{"formula": "NbGa", "sg": "#63", "case": "ε_biax = -1.5% in the (010) plane", "xc": "HSEsol", "remark": "doubtful: the average over energy may be far from the value at the Fermi level itself, and can even change the other way", "density of states within about 0.2 eV of the Fermi energy [states/eV per atom]": 0.188}
{"formula": "Na2Tl3Br5", "sg": "C2/m", "xc": "PBEsol", "ε(0)": 13.3}
{"formula": "CuIn3P2Te2", "sg": "P-4m2", "xc": "r2SCAN", "atomic volume [A^3/atom]": 27.9}
{"formula": "AsP₇S₁₂", "sg": "#1", "xc": "r2SCAN+D3(BJ)-ATM", "effective mass of electrons [m₀]": 1.44}
{"formula": "ScAuGe", "sg": "F-43m", "lab value": "ScAuGe (P63mc): volume = 18.34 Å³/atom (diffraction)", "xc": "PET-OMAD-S (machine-learned potential)", "atomic volume [A^3/atom]": 19.8}
{"formula": "ordered In₀.₂₅Al₀.₇₅P₀.₅Sb₀.₅", "sg": "#115", "xc": "LDA", "orientationally averaged effective hole mass (harmonic average) [m₀]": 0.204, "Voigt–Reuss–Hill shear modulus [GPa]": 34.25, "polycrystalline Young's modulus (Hill) [GPa]": 87.56, "elastic modulus C11 [GPa]": 119.5, "elastic modulus C12 [GPa]": 28.37}
{"formula": "ordered Hg₀.₈Zn₀.₂S₀.₈Se₀.₂", "sg": "#160", "xc": "PBEsol", "E_form [eV atom⁻¹]": -0.30}
{"formula": "CsH2N", "sg": "Cm", "case": "+1% biaxial strain in the (100) plane", "xc": "DD-PBE0", "calculated direct band gap [eV]": 4.959}
{"formula": "TiSnTe₄", "sg": "#82", "xc": "PBEsol", "Voigt–Reuss–Hill shear modulus [GPa]": 6.96, "polycrystalline Young's modulus (Hill) [GPa]": 18.32, "elastic modulus C11 [GPa]": 20.38, "elastic modulus C12 [GPa]": 13.69, "elastic modulus C13 [GPa]": 14.00, "elastic modulus C33 [GPa]": 26.40}
{"formula": "WRhAl", "sg": "#151", "xc": "r2SCAN+D3(BJ)+SOC", "E_form [eV atom⁻¹]": -0.25}
{"formula": "CaAgInSi2", "sg": "I-4m2", "xc": "MACE-MPA-0 (machine-learned potential)", "E_form [eV atom⁻¹]": -0.17}
{"formula": "AuZnIn", "sg": "#216", "xc": "PBEsol", "electrical resistivity at 300 K [micro-ohm cm]": 7.3}
{"formula": "CdHg2Zn2Se5", "sg": "R3m", "case": "+1.2% biaxial strain in the (0001) plane", "xc": "r2SCAN", "strain component in the direction normal to (0001) [%]": -0.931}
{"formula": "V₃Ag", "sg": "#65", "xc": "PET-OMAD-S (machine-learned potential)", "Voigt–Reuss–Hill shear modulus [GPa]": 30.17, "polycrystalline Young's modulus (Hill) [GPa]": 85.15, "Poisson's ratio (Hill)": 0.411, "longitudinal sound speed in the polycrystalline material [km s⁻¹]": 5.072, "transverse wave speed c_T in a polycrystalline solid [km s⁻¹]": 1.968, "Debye temperature from elastic constants [K]": 276.3}
{"formula": "CuHg2GaTe3S", "sg": "Cm", "xc": "HSE06", "calculated E_gap [eV]": 0.63}
{"formula": "Zr₂PdN", "sg": "#160", "xc": "PBEsol", "remark": "without LO-TO splitting", "top zone-centre optical mode [cm^-1]": 525}